Calculated properties

DFT-r2SCAN run on W2N in P63/mmc finished: cell volume per atom = 12.1 Å³/atom
r2SCANh run on ZnBe2Te3 in Cc, #9 finished: cell volume per atom = 24.4 Å³/atom
DFT-PBEsol run on Zr3Pd4Ge4 in Immm, #71 finished: cell volume per atom = 16.7 Å³/atom
r2SCANh run on RbLaO2 in R-3m, #166 finished: cell volume per atom = 19.7 Å³/atom; vs lab value: volume = 19.82 Å³/atom (diffraction)